{"formula": "O4Sc2Sr", "sg": "Fd-3m, cubic", "case": "on the lattice of CaSc2O4", "xc": "HSE", "theoretical band-gap energy [eV]": 5.4}
{"formula": "CdNaSb", "sg": "P6_3/mmc, hexagonal", "xc": "LC-ωPBE", "theoretical smallest direct gap [eV]": 5.031}
{"formula": "CuInSn", "sg": "P4/nmm", "xc": "WC", "cell volume per atom [Å³ per atom]": 22}
{"formula": "chalcopyrite CuGaS2", "sg": "I-42d, tetragonal", "xc": "HSE", "cell volume per atom [Å³ per atom]": 19, "measured": "volume 18.72 Å³/atom (diffraction)"}
{"formula": "Al2CO", "sg": "P-4m2, tetragonal", "case": "+4.5% biaxial strain in the (001) plane", "xc": "HSE", "theoretical band-gap energy [eV]": 2.6}
{"formula": "Al2GaN2P", "sg": "P3m1, trigonal", "case": "-0.75% uniaxial strain along [11-20]", "xc": "GGA-PBEsol", "electrical resistivity at 300 K [micro-ohm cm]": 43}
{"formula": "Al2BaHg2Mg", "sg": "P-3m1, trigonal", "xc": "HISS+SOC", "theoretical band-gap energy [eV]": 0.0}
{"formula": "CaNO2Sb", "sg": "Ima2, orthorhombic", "case": "on the lattice of SrSbNO2", "xc": "r²SCAN", "remark": "without LO-TO splitting", "top zone-centre optical mode [cm⁻¹]": 806}
{"formula": "α-SnO", "sg": "P4/nmm", "case": "-1% uniaxial strain along [110]", "xc": "rVV10", "E(ε) − E(0) [meV atom⁻¹]": 0.887, "uniaxial stress (tension positive) [GPa]": -1.541}
{"formula": "Ba2Rh2Ga", "sg": "R-3m", "xc": "r²SCAN", "ΔE_f [eV per atom]": -0.5}
{"formula": "FeIr2Rh", "sg": "I-4m2, tetragonal", "case": "at 4 GPa", "xc": "r²SCAN+rVV10", "magnetic moment per atom [Bohr magnetons per atom]": 0.9}
{"formula": "PtNi3Si2", "sg": "P4mm", "xc": "r²SCAN", "ρ × λ parallel to the c axis [10⁻¹⁶ Ω m²]": 34.34}
{"formula": "Al2AsB2N3", "sg": "Pmm2, orthorhombic", "xc": "r²SCAN", "remark": "without LO-TO splitting", "top zone-centre optical mode [cm⁻¹]": 922}
{"formula": "MgO3Zn2", "sg": "I4/mmm, tetragonal", "xc": "DD-RSH-CAM", "theoretical smallest direct gap [eV]": 5.540, "measured": "MgO3Zn2 (alloy, P63mc): band gap 3.99 eV (film, optical transmission)"}
{"formula": "Ba3BeN2S", "sg": "P4/mmm, tetragonal", "xc": "HSE", "cell volume per atom [Å³ per atom]": 24}
{"formula": "PtPd2Au", "sg": "P4/mmm", "xc": "HSE", "theoretical band-gap energy [eV]": 0.0}